First-principles data

## Pb₂MgI₆ (space group C2/m)
rVV10 results
volume: 40.5 Å³/atom

## CdInSbS (space group R3m)
DFT-LDA results
computed bandgap: 0.00 eV

## δ-GaSe, ultrathin sheet, 2-layer slab
HSE06@PBE results
computed bandgap: 2.35 eV
measured: GaSe (P63mc): band gap 3.5 eV (film, 1 layer, 77 K, scanning tunnelling spectroscopy)

## MoW₂TaSe₈ (space group P6̄m2), neutral Li at an interstitial site (Liᵢ), pure-element reservoirs, 36-atom supercell
optB88-vdW results
remark: doubtful: it includes the strain energy of another functional's geometry
formation energy: -0.33 eV